## Na5InO4 (P2/m)
DFT-PBEsol results
remark: without LO-TO splitting
highest optical phonon frequency at Γ: 455 cm⁻¹

## CuCoRuTa (F-43m, No. 216)
DFT-HSE06 results
D(E) averaged from about 0.2 eV below to about 0.2 eV above E_F: 0.569 states/eV per atom
average v_F: 4.546 10⁵ m/s

## TiMo2Ir (F-43m)
TPSS results
D(E) averaged from about 0.2 eV below to about 0.2 eV above E_F: 0.804 states/eV per atom
average v_F: 3.342 10⁵ m/s

## Mo4TeSSe6 (Cm, No. 8)
rVV10 results
V/N: 21.6 A^3/atom

## LuTeF (R-3m, No. 166)
DFT-PBEsol results
lowest ω_opt(Γ) (< 0 if imaginary): 25.32 cm⁻¹

## In3AlSb2As2 (R3m), +1.2% biaxial strain in the (0001) plane
MACE-MPA-0 (machine-learned potential) results
remark: without LO-TO splitting
highest optical phonon frequency at Γ: 303 cm⁻¹

## Zn4Hg2S5Se (R3m, No. 160), -1% biaxial strain parallel to (0001)
CAM-B3LYP results
V/N: 22.2 A^3/atom

## MnNb2O6 (C2/m)
DFT-HSE06 results
V/N: 12.7 A^3/atom
experiment: MnNb2O6 (Pbcn): volume 11.73 Å³/atom (diffraction)